First-principles data

compound & space group & system & theory & remark & result & experiment \\
\hline
LaAc3 & Pm-3m & - & DFT (PBEsol) & - & volume 40 Å³/atom & - \\
zirconium titanium oxide (ZrTiO$_{4}$) & I4$_{1}$/a & - & DFT (PBEsol) & - & volume 11 Å³/atom & - \\
lanthanum scandium germanide (LaScGe) & I4/mmm & (100) face, 8.6 Å slab & PET-MAD-S 1.6 (machine-learned potential) & - & surface energy 1.2 J/m2 & - \\
GeMg$_{2}$O$_{6}$Sn & R3 & neutral Ge monovacancy, relative to the pure elements, supercell of 40 atoms & DFT (PBEsol) & - & formation energy 11.7 eV & - \\
palladium nickel silicide (PdNiSi$_{2}$) & Pmn2$_{1}$ & (100) face, 6.8 Å slab & DFT (PBEsol) & - & surface energy 1.8 J/m2 & - \\
nickel cobalt silicide (NiCoSi$_{4}$) & R$\bar{3}$m & (11$\bar{2}$0) face, 7.6 Å slab & SevenNet-l3i5 (machine-learned potential) & - & surface energy 1.4 J/m2 & - \\
(001) rock-salt BiSc surface & Fm$\bar{3}$m & 18.0 Å slab & DFT (PBEsol) & - & mean distance to the nearest neighbour 2.939 Å; distance between the film's outermost nuclei 15.20 Å; shortest distance between two atoms 2.877 Å & - \\
InAg & P4/mmm & - & PW91 & doubtful: it includes the strain energy of another functional's geometry & energy of mixing from In and Ag in the I4/mmm structure 18.14 meV/atom & - \\
GeSiW & I4mm & - & DFT (LDA) & - & density of states within about 0.2 eV of the Fermi level 0.169 states/eV per atom; mean Fermi velocity 4.879 10⁵ m/s & - \\
Ge$_{2}$Si$_{2}$TiV & F222 & - & DFT (PBE) & - & density of states within about 0.4 eV of the Fermi level 0.411 states/eV per atom & - \\
Ni-Cu compound NiCu$_{6}$ & C2/m & (100) face, 12.4 Å slab & DFT (PBEsol) & - & density of states within about 0.2 eV of the Fermi level 0.434 states/eV per atom & - \\
BiSbBr6 & R3 & sheet, 1 layer & PBE+D3(BJ) & - & electron affinity 4.2 eV & - \\
MgCdTe2 & I-42d & (110) surface, 4.6 Å film & PET-OMAD-S+D3(BJ) (machine-learned potential) & - & surface energy 0.5 J/m2 & - \\
HfTaTe$_{8}$VZr & P2/m & - & PBE+D3(BJ) & - & density 7.944 g/cm³; mean distance to the nearest neighbour 2.799 Å; lattice constant a 6.521 Å; lattice constant b 3.763 Å; lattice constant c 12.97 Å; β of the conventional cell 90.14 ° & - \\
Ga$_{4}$Se$_{3}$Te & P2/m & isolated sheet, 2L & PBEsol+D3(BJ) & - & calculated smallest direct gap 1.258 eV & - \\
(100) Hg$_{5}$Se$_{4}$Te surface & I$\bar{4}$m2 & 4.4 Å slab & DFT (r2SCAN) & - & surface energy 0.1 J/m2 & - \\
L12 MnPt$_{3}$ & Pm$\bar{3}$m & - & DFT (PBE) & - & density of states within about 0.4 eV of the Fermi level 0.816 states/eV per atom; spin polarisation near the Fermi level 27.68 %; largest spin moment on one atom 3.779 μB & ordered moment = 3.6 μB (for Mn) \\
indium scandium aluminum oxide (In$_{2}$ScAlO$_{6}$) & Cm & - & MACE-MPA-0 (machine-learned potential) & doubtful: the cell and its end members may not have kept one structure & energy of mixing from InScO3 and InAlO3 in the C2/m structure 31.66 meV/atom & - \\
(010) Ge$_{2}$N$_{2}$O surface & Cmc2$_{1}$ & 5.8 Å slab & DFT (PBE) & doubtful: it includes the strain energy of another functional's geometry & surface energy 1.4 J/m2 & - \\
TiCoSi & P-62m & (10-10) surface, 20.9 Å film & DFT (r2SCAN) & - & density of states within about 0.2 eV of the Fermi level 0.797 states/eV per atom & - \\
PtCu2 & I4/mmm & (100) surface, 5.5 Å film & DFT (PBEsol) & - & surface energy 2.0 J/m2 & - \\
spinel Al$_{2}$CdO$_{4}$ & - & - & MACE-MPA-0 (machine-learned potential) & - & volume 11 Å³/atom & - \\
S$_{2}$Se$_{2}$TaW & P3m1 & Cl substituting for S (next to 3 Ta), on 1 of 8 sublattice sites & PBE+D3(BJ) & - & density of states within about 0.4 eV of the Fermi level 0.259 states/eV per atom & - \\
hafnium zirconium sulfide (Hf$_{4}$ZrS$_{10}$) & C2/m & - & MACE-MPA-0+D3(BJ) (machine-learned potential) & - & shear modulus (Hill average) 25.28 GPa; Young's modulus (Hill average) 64.13 GPa & - \\
indium aluminum arsenide (In$_{3}$AlAs$_{4}$) & Cm & (010) face, 6.3 Å slab & PET-MAD-S 1.6 (machine-learned potential) & - & surface energy 0.7 J/m2 & - \\
Al$_{2}$MgS$_{2}$Se$_{2}$ & I4$_{1}$md & neutral interstitial Se, supercell size: 28 atoms & DFT (LDA) & - & calculated widest gap near the Fermi level 0.914 eV; calculated gap between filled and empty levels 0.914 eV & - \\
tungsten ruthenium oxide (WRuO$_{4}$) & Cmmm & (100) face, 13.5 Å slab & DFT (PBEsol) & - & surface energy 1.4 J/m2 & - \\
C$_{2}$Se$_{3}$TeTi$_{4}$ & Amm2 & - & DFT (LDA) & doubtful: it includes the strain energy of another functional's geometry & energy of mixing from Ti2CTe2 and Ti2CSe2 in the I4/mmm structure -3.186 meV/atom & - \\
SnSi3Ge4 & Amm2 & Sb substituting for Ge (next to 4 Si), 1 in 16 & DFT (PBEsol) & - & lattice constant a 4.052 Å; lattice constant b 8.122 Å; lattice constant c 11.42 Å; mean distance from the doped site to its 4 nearest neighbours 2.652 Å; change in volume per atom 1.877 % & - \\
indium telluride (InTe) & P6$_{3}$/mmc & (10$\bar{1}$0) face, 11.2 Å slab & DFT (LDA) & - & calculated band gap 0.0 eV & bulk InTe (tetragonal TlSe-type, I4/mcm): band gap = 0.4 eV (77 K, scanning tunnelling spectroscopy) \\
Ca-Cd compound CaCd$_{3}$ & Pm$\bar{3}$m & neutral Cd monovacancy, 32-atom simulation cell, Cd-rich chemical potentials & DFT (r2SCAN) & - & formation energy 0.5 eV & - \\
PbSnO3 & Cmcm & (110) surface, 12.4 Å film & PBEsol0 & - & calculated smallest direct gap 3.555 eV & bulk PbSnO3 (Fd-3m): band gap = 2.8 eV (powder, UV-vis diffuse reflectance) \\